r²SCAN run on Nb4Hf2C5 (space group C2) finished: calculated band gap = 0.00 eV
HSE06 run on In2GaSc3N6 (space group Pm) finished: calculated band gap = 2.67 eV
GGA-PBEsol run on NaSbN2 (space group I-42d) finished: calculated band gap = 1.25 eV
HSE06@PBE run on Cs2SiF6 (space group Fm-3m), (110) slab, film thickness 12.5 Å finished: calculated band gap = 8.59 eV
PW91 run on SnSiC2 (space group Cm) finished: calculated band gap = 2.29 eV
PBE+rVV10L run on Ni2B (space group I4/mcm) finished: calculated band gap = 0.00 eV; vs measured: band gap = 0 eV (metallic, no gap)
HSE06 run on KNaH2 (space group P4/mmm) finished: calculated band gap = 3.49 eV
r²SCAN run on Ru, (111) film, approximately 11 Å thick, with Rh on the outermost Ru sites finished: calculated band gap = 0.00 eV
PBE+SOC run on zincblende SnGe, (110) slab, 4.3 Å layer with hydrogen surface passivation finished: calculated band gap = 1.52 eV
PBE0@PBE run on GaP, (110) slab, film thickness 7.8 Å finished: calculated band gap = 2.62 eV; vs measured: bulk GaP (F-43m): band gap = 2.26 eV (300 K)
HSE06 run on Ge2Sc2Se5 (space group P-3m1), sheet, 2 layers thick finished: calculated band gap = 1.27 eV
PW91+SOC run on zincblende SiGe, (110) slab, 11.8 Å layer with hydrogen surface passivation finished: calculated band gap = 0.98 eV; vs measured: Si0.5Ge0.5 (alloy, amorphous): optical gap = 1.45 eV (film, hydrogenated a-Si,Ge:H, about 50 at.% Ge, glow discharge, Tauc plot)
r²SCAN run on TiZrGe2O8 (space group Immm) finished: calculated band gap = 1.94 eV
GGA-PBE run on Hf3ZrO8 (space group C2/m) finished: calculated band gap = 3.70 eV
HSE06@PBE run on WSTe (space group P-3m1), sheet, thickness 1 layer finished: calculated band gap = 1.85 eV
RPBE run on NiPdSi2 (space group Pmn21) finished: calculated band gap = 0.00 eV